Calculated properties

formula  space group  case  method  remark  result  measured
ScAgO2  P63/mmc  at 4 GPa  r²SCAN  without LO-TO splitting  highest zone-center phonon frequency 696 cm-1  -
rutile-type ruthenia  -  -  PBEsol  -  resistivity from phonons at 300 K (in the basal plane) 38.70 μΩ cm; resistivity from phonons at 300 K (along c) 40.36 μΩ cm; electron-phonon coupling constant λ 0.904; electrons' mean free path at 300 K 4.350 nm  resistivity 35 μΩ cm (rutile, single crystal, 295 K), resistivity 36 μΩ cm (along c, 295 K, AC four-probe)
Ni2SnSb  #187  +2.4% biaxial strain in the (0001) plane, other dimensions held  HSE06  -  density of states within about 0.2 eV of the Fermi level 0.388 states/eV per atom; mean Fermi velocity 8.442 10⁵ m/s  -
Hf3CN  #160  -  MACE-MPA-0 (machine-learned potential)  -  bulk modulus 188 GPa  -
Sc5C3N  #186  +3% shear strain between [0001] and [1-100]  MACE-MPA-0 (machine-learned potential)  -  lowest optical phonon at the zone centre (negative if imaginary) 59.63 cm⁻¹  -
Cd2ZnSeTe2  #8  -  HSE06  -  theoretical band gap 1.6 eV  -
CaAgZnSi2  #119  +3% biaxial strain in the (001) plane  OFR2  doubtful  energy relative to the unstrained cell 13.54 meV/atom  -
CoNi3In4  #229  -  PBEsol  -  density of states within about 0.2 eV of the Fermi level 0.645 states/eV per atom; spin polarisation near the Fermi level -37.78 %; shear modulus (Hill average) 40.90 GPa; Young's modulus (Hill average) 111.5 GPa; elastic constant C11 159.8 GPa; elastic constant C12 124.9 GPa  -
SeTe2  #1  +1% biaxial strain in the (001) plane  HSE06+D3  -  lowest optical phonon at the zone centre (negative if imaginary) 42.20 cm⁻¹  -
Pd2AuIn2  #156  -  PET-OMat-S (machine-learned potential)  -  lowest optical phonon at the zone centre (negative if imaginary) 61.87 cm⁻¹  -
MgScAlHfN4  #10  -  MS0  -  formation energy -1.5 eV/atom  -
Mo2Al3  #12  -  r²SCAN  -  density 6.019 g/cm³; mean distance to the nearest neighbour 2.639 Å; lattice constant a 9.226 Å; lattice constant b 3.539 Å; lattice constant c 6.335 Å; β of the conventional cell 133.3 °  -